We ran PET-OMat-S (machine-learned potential) on ZrSiC2 (P3m1) and found that its elastic constant C11 is 271.2 GPa, its elastic constant C12 is 88.99 GPa, its elastic constant C13 is 83.27 GPa, its elastic constant C33 is 337.3 GPa and its elastic constant C44 is -18.45 GPa.

When BaClI (F-43m) is calculated with MACE-MPA-0 (machine-learned potential), the elastic constant C11 is 43.24 GPa, the elastic constant C12 is 17.80 GPa and the elastic constant C44 is -3.79 GPa.

When SnO2 (P42/mnm) is measured, the C11 is 261.7 GPa (cassiterite (rutile structure), 298 K), the C12 is 177.2 GPa (cassiterite (rutile structure), 298 K), the C13 is 156 GPa (single crystal, ultrasonic pulse superposition), the C33 is 449.6 GPa (cassiterite (rutile structure), 298 K) and the C44 is 103.7 GPa (single crystal). When rutile SnO2 (P42/mnm) is calculated with PET-OMat-S (machine-learned potential), the elastic constant C11 is -73.22 GPa, the elastic constant C12 is 420.4 GPa, the elastic constant C13 is 126.8 GPa, the elastic constant C33 is 370.6 GPa and the elastic constant C44 is 85.84 GPa.

When ordered Pt2Ge0.5Si0.5 (P-6m2) is calculated with MACE-MPA-0 (machine-learned potential), the elastic constant C11 is 189.9 GPa, the elastic constant C12 is 316.6 GPa, the elastic constant C13 is 169.8 GPa, the elastic constant C33 is 149.0 GPa and the elastic constant C44 is 29.23 GPa.

We ran MACE-MPA-0 (machine-learned potential) on AlScTa2O8 (I-4) and found that its elastic constant C11 is 361.4 GPa, its elastic constant C12 is 221.8 GPa, its elastic constant C13 is 96.04 GPa, its elastic constant C33 is 215.1 GPa and its elastic constant C44 is -17.45 GPa.

We ran PET-OMat-S (machine-learned potential) on PdIn3 (Pm-3m) and found that its elastic constant C11 is 68.76 GPa, its elastic constant C12 is 52.79 GPa and its elastic constant C44 is -2.82 GPa.

We ran PET-MAD-S 1.6 (machine-learned potential) on beryllium silicon nitride (P-6m2) and found that its elastic constant C11 is 341.5 GPa, its elastic constant C12 is 529.9 GPa, its elastic constant C13 is -16.71 GPa, its elastic constant C33 is 171.6 GPa and its elastic constant C44 is -1.11 GPa.

We ran SevenNet-l3i5 (machine-learned potential) on bcc gold and found that its elastic constant C11 is 113.7 GPa, its elastic constant C12 is 127.9 GPa and its elastic constant C44 is 33.57 GPa.

We ran MACE-MPA-0 (machine-learned potential) on CdVO3 (P4mm) and found that its elastic constant C11 is 97.31 GPa, its elastic constant C12 is 50.92 GPa, its elastic constant C13 is 32.46 GPa, its elastic constant C33 is 49.25 GPa and its elastic constant C44 is -99.89 GPa.

We ran SevenNet-0 (machine-learned potential) on ordered In0.5Ga0.5Bi (P4/mmm) and found that its elastic constant C11 is 38.82 GPa, its elastic constant C12 is 38.82 GPa, its elastic constant C13 is 38.56 GPa, its elastic constant C33 is 45.89 GPa and its elastic constant C44 is -7.47 GPa.

When Mg3Au3GaSb (R3m) is calculated with MACE-MPA-0 (machine-learned potential), the elastic constant C11 is 49.94 GPa, the elastic constant C12 is 91.79 GPa, the elastic constant C13 is 30.08 GPa, the elastic constant C33 is 66.29 GPa and the elastic constant C44 is -47.39 GPa.

When ordered Ba0.25Ca0.75 (Fm-3m) (lattice fixed to that of BaSr3) is calculated with MACE-MPA-0 (machine-learned potential), the elastic constant C11 is 6.95 GPa, the elastic constant C12 is 6.84 GPa and the elastic constant C44 is 8.56 GPa.

We ran PET-OMat-S (machine-learned potential) on SnMg (Fm-3m) (remark: doubtful: the cell is unstable against strain in DFT) and found that its elastic constant C11 is 93.74 GPa, its elastic constant C12 is 27.91 GPa and its elastic constant C44 is -4.07 GPa.

We ran DFT (LDA) on Na2O (Pn-3m) and found that its elastic constant C11 is 30.58 GPa, its elastic constant C12 is 37.05 GPa and its elastic constant C44 is 14.20 GPa.

When MgCuPI (P4/mmm) (on the lattice of MgCuPBr) is calculated with PET-OMat-S (machine-learned potential), the elastic constant C11 is 105.4 GPa, the elastic constant C12 is 112.0 GPa, the elastic constant C13 is 50.54 GPa, the elastic constant C33 is 243.1 GPa and the elastic constant C44 is 19.52 GPa.

When PbCdTe2 (P3m1) is calculated with MACE-MPA-0 (machine-learned potential), the elastic constant C11 is 35.67 GPa, the elastic constant C12 is 19.66 GPa, the elastic constant C13 is 22.30 GPa, the elastic constant C33 is 43.56 GPa and the elastic constant C44 is -1.02 GPa.

When SnWS4 (P-6m2) is calculated with PBE+D3(BJ) (remark: doubtful: the cell is unstable against strain in DFT), the elastic constant C11 is 193.2 GPa, the elastic constant C12 is 57.77 GPa, the elastic constant C13 is 8.51 GPa, the elastic constant C33 is 50.88 GPa and the elastic constant C44 is -11.47 GPa.

We ran DFT (LDA) on PbZnSSe (P3m1) and found that its elastic constant C11 is 55.84 GPa, its elastic constant C12 is 65.83 GPa, its elastic constant C13 is 6.87 GPa, its elastic constant C33 is 19.19 GPa and its elastic constant C44 is -15.18 GPa.

We ran SevenNet-l3i5 (machine-learned potential) on Pb2TiMoO6 (Fm-3m) and found that its elastic constant C11 is 169.9 GPa, its elastic constant C12 is 177.8 GPa and its elastic constant C44 is 51.92 GPa.

When TaNiAl2 (I-4m2) is calculated with EAM (force field) (remark: doubtful: it relaxed to a cell whose proportions differ from the given one's by over 8%), the elastic constant C11 is 112.3 GPa, the elastic constant C12 is 144.8 GPa, the elastic constant C13 is 128.5 GPa, the elastic constant C33 is 157.6 GPa and the elastic constant C44 is 64.25 GPa.

When SbBPAs (R3m) is calculated with MACE-MPA-0 (machine-learned potential), the elastic constant C11 is 104.4 GPa, the elastic constant C12 is 42.59 GPa, the elastic constant C13 is 22.73 GPa, the elastic constant C33 is 81.48 GPa and the elastic constant C44 is -2.26 GPa.

We ran EAM (force field) on CoAg (Pm-3m) and found that its elastic constant C11 is 107.4 GPa, its elastic constant C12 is 133.7 GPa and its elastic constant C44 is 73.10 GPa.

We ran DFT-PBE on Ti3SiGe4 (P-43m) (remark: doubtful: the cell is unstable against strain in DFT) and found that its elastic constant C11 is 62.38 GPa, its elastic constant C12 is 61.30 GPa and its elastic constant C44 is -7.90 GPa.

We ran SCAN on tin monoxide (F-43m) (remark: doubtful: the cell is unstable against strain in DFT) and found that its elastic constant C11 is 71.85 GPa, its elastic constant C12 is 70.77 GPa and its elastic constant C44 is -41.10 GPa.